Computed values

[r2SCAN meta-GGA] defect chalcopyrite mercury indium selenide: volume = 29.4 Å³/atom [experiment: volume = 28.00 Å³/atom (diffraction)]